TiPt8 (I4/mmm, tetragonal), Li_{Pt} (next to 11 Pt and 1 Ti), 12.5% Li doping / rev-vdW-DF2 / DOS within ~0.4 eV of E_F: 0.719 states/eV per atom
AuSn4Sb (C2/c), (001) surface, 8.8 Å film / PBEsol / specific surface energy: 0.4 J/m²
BaAu2In (R-3m, rhombohedral), In_{i}^{0}, 32-atom simulation cell, with respect to the elemental phases / vdW-DF-cx (remark: doubtful: it includes the strain energy of another functional's geometry) / formation enthalpy: 0.0 eV
Pb4Si4Ge3C5 (Imm2, orthorhombic) / WC / DOS within ~0.4 eV of E_F: 0.232 states/eV per atom
KP(100) surface (P2_12_12_1, orthorhombic), 15.0 Å thick film / SCAN / ionisation energy: 2.5 eV
TiNbCo2Cu (Pmc2_1, orthorhombic) / PET-OMat-S (machine-learned potential) / volume: 14 Å^3/atom
NbPd (P4/mmm), (110) surface, 5.9 Å film / r2SCAN+rVV10 / work function: 4.4 eV
LuCuAl (P-62m, hexagonal) / r²SCAN / theoretical band gap: 0.0 eV
Pb4CdTe5, film, in (100) orientation,, film thickness ~8 Å, {322}-oriented with respect to the parent cubic axes, Se in place of the outermost Te / HISS / theoretical band gap: 1.0 eV
orthorhombic YPdAl(001) surface, 7.7 Å thick film / r²SCAN / theoretical band gap: 0.0 eV
BiTe2Br4 (P-1, triclinic), 2D slab, layer number N = 1 / LDA / theoretical band gap: 1.1 eV
NbAu4, (0001) film, about 12 Å thick ({111} on the underlying cubic axes) / PBEsol+SOC / work function: 5.1 eV
CdS(11-20) surface (R3m, rhombohedral), 6.2 Å thick film / GAM / E_vac − E_CBM: 3.9 eV; vs measured: CdS (P63mc): electron affinity = 4.8 eV (single crystal, photoemission)
Zr3Co3Zn2Hg (Amm2, orthorhombic) / MACE-MPA-0 (machine-learned potential) / Hill shear modulus: 45.37 GPa / isotropic Young's modulus in the Voigt–Reuss–Hill (VRH) scheme: 121.6 GPa / maximum zone-centre phonon frequency ω_max of the modelled cell: 219.3 cm-1 / enthalpy of mixing ΔH_mix from the P-62m end members ZrCoZn and ZrCoHg: -12.21 meV per atom / polycrystalline Poisson's ratio ν (Hill average): 0.340 / polycrystalline longitudinal sound velocity: 4.606 km/s
BeCdSSe (P3m1, trigonal), S_{i}^{0}, calculated in a cell of 36 atoms / DD-RSH-CAM / theoretical widest gap in the density of states around E_F: 2.530 eV / theoretical energy gap between occupied and unoccupied states: 2.530 eV
TiSn3S4Te4 (Cm, monoclinic), S_{Sn}^{0} (next to 3 S and 3 Te), 24-atom simulation cell, with respect to the elemental phases / MS-B86bl (remark: doubtful: it includes the strain energy of another functional's geometry) / formation enthalpy: 1.4 eV